At the GGA-PBEsol level, SrGeSeO₆ [P312] (remark: without LO-TO splitting) shows a highest phonon wavenumber at q = 0 (without LO–TO splitting) of 710 1/cm.

At the PET-OMat-S+D3(BJ) (machine-learned potential) level, LiAlS₂ [I4̄2d] (remark: without LO-TO splitting) shows a highest phonon wavenumber at q = 0 (without LO–TO splitting) of 442 1/cm.

At the LDA level, Rb2SCl6 [Fm-3m] (on the lattice of Rb2SeCl6) (remark: without LO-TO splitting) shows a highest phonon wavenumber at q = 0 (without LO–TO splitting) of 356 1/cm.

According to GGA-PBEsol, CaAuO₂ [C2/m] (remark: without LO-TO splitting) has a highest phonon wavenumber at q = 0 (without LO–TO splitting) of 590 1/cm.

According to GGA-PBEsol, RbLiMgS₂ [I4̄m2] (remark: without LO-TO splitting) has a highest phonon wavenumber at q = 0 (without LO–TO splitting) of 408 1/cm.

At the HSE06 level, TaCo₂B₂ [I4/mmm] (biaxially strained by -2.25% in the (110) plane, cell otherwise fixed) (remark: without LO-TO splitting) shows a highest phonon wavenumber at q = 0 (without LO–TO splitting) of 738 1/cm.

According to r²SCAN, SiGe [Fmmm] (remark: without LO-TO splitting) has a highest phonon wavenumber at q = 0 (without LO–TO splitting) of 495 1/cm. In experiments on Si0.5Ge0.5 (diamond-type random alloy, Fd-3m), the highest zone-centre phonon is 490 cm⁻¹ (film, 300 K, Raman scattering).

At the LDA level, CaSn₂Sb [P4/mmm] (remark: without LO-TO splitting) shows a highest phonon wavenumber at q = 0 (without LO–TO splitting) of 184 1/cm.

At the GGA-PBEsol level, W₃CrSi₂C₆ [P3m1] (remark: without LO-TO splitting) shows a highest phonon wavenumber at q = 0 (without LO–TO splitting) of 777 1/cm.

According to HSE06, Nb₂Ni [I4/mcm] (biaxially strained by +2.4% in the (100) plane) (remark: without LO-TO splitting) has a highest phonon wavenumber at q = 0 (without LO–TO splitting) of 304 1/cm.

According to MACE-MPA-0 (machine-learned potential), VInAsF₆ [P3] (lattice fixed to that of VInSbF₆) (remark: without LO-TO splitting) has a highest phonon wavenumber at q = 0 (without LO–TO splitting) of 457 1/cm.

At the SevenNet-0 (machine-learned potential) level, LiCu₂SbS₄ [I4̄2m] (lattice fixed to that of LiCu₂BiS₄) (remark: without LO-TO splitting) shows a highest phonon wavenumber at q = 0 (without LO–TO splitting) of 294 1/cm.

According to r²SCAN, Ta₂NbSi₂C₅ [P3m1] (remark: without LO-TO splitting) has a highest phonon wavenumber at q = 0 (without LO–TO splitting) of 781 1/cm.

At the GGA-PBEsol level, CsTlO₂ [R3̄m] (biaxially strained by -0.75% in the (0001) plane) (remark: without LO-TO splitting) shows a highest phonon wavenumber at q = 0 (without LO–TO splitting) of 405 1/cm.

According to PET-OMAD-S (machine-learned potential), M-YTaO₄ [C2/c] ([100] axis strained uniaxially by +2%) (remark: without LO-TO splitting) has a highest phonon wavenumber at q = 0 (without LO–TO splitting) of 794 1/cm. Experimentally, unstrained YTaO4 (C2/c) has a highest zone-centre phonon of 825 cm⁻¹ (powder, Raman at room temperature).

At the r²SCAN level, CaO₂ [C2/c] (biaxially strained by -4.5% in the (001) plane) (remark: without LO-TO splitting) shows a highest phonon wavenumber at q = 0 (without LO–TO splitting) of 924 1/cm.

According to r²SCAN, InGaAlBAs4 [I-4] (on the lattice of InGaAlBP4) (remark: without LO-TO splitting) has a highest phonon wavenumber at q = 0 (without LO–TO splitting) of 641 1/cm.

At the r²SCAN level, Nb4N5 [I4/m] (+1.5% uniaxial strain along [100]) (remark: without LO-TO splitting) shows a highest phonon wavenumber at q = 0 (without LO–TO splitting) of 655 1/cm.

According to r²SCAN, LiN₃ [I4/mcm] (remark: without LO-TO splitting) has a highest phonon wavenumber at q = 0 (without LO–TO splitting) of 2136 1/cm. As measured, LiN3 (C2/m) has a highest zone-centre phonon of 2092 cm⁻¹ (infrared-active asymmetric azide stretch).

According to vdW-DF-C09, Ba₂IrH₅ [I4mm] (remark: without LO-TO splitting) has a highest phonon wavenumber at q = 0 (without LO–TO splitting) of 1890 1/cm.

According to HSE06, Al6Si5 [R-3c] (remark: without LO-TO splitting) has a highest phonon wavenumber at q = 0 (without LO–TO splitting) of 440 1/cm.

At the GGA-PBEsol level, rhombohedral KNbO₃ [R3m] ([11̄00] axis strained uniaxially by +1%) (remark: doubtful: the cells may differ in a second way, such as a distortion that only some of them made, so their differences needn't come from the stated change; without LO-TO splitting) shows a highest phonon wavenumber at q = 0 (without LO–TO splitting) of 576 1/cm. Measurements on unstrained KNbO3 (R3m) find a highest zone-centre phonon of 600 cm⁻¹ (A1(TO) frequency).

According to r²SCAN, rock salt SrO (biaxially strained by +2.4% in the (110) plane) (remark: without LO-TO splitting) has a highest phonon wavenumber at q = 0 (without LO–TO splitting) of 211 1/cm. Measurements on unstrained SrO (Fm-3m) find a highest zone-centre phonon of 224 cm⁻¹.

According to GGA-PBEsol, HfTi₂C₃ [P3m1] (remark: without LO-TO splitting) has a highest phonon wavenumber at q = 0 (without LO–TO splitting) of 720 1/cm.